Computed values

C24H20ClNO2Te2 (P-1)
functional: HSE06+D3(BJ)
calculated band-gap energy: 1.37 eV

CaH2O2 (P-3m1)
functional: HISS
calculated band-gap energy: 7.12 eV

Mn3Si (Pm-3n), under 2 GPa pressure
functional: PBEsol+DMFT
calculated band-gap energy: 0.00 eV
experiment: Mn3Si (Fm-3m) at ambient pressure: band gap 0 eV (a metal, no gap)

Ba2CaNbS6 (C2/m), at 2 GPa
functional: HSE
calculated band-gap energy: 0.00 eV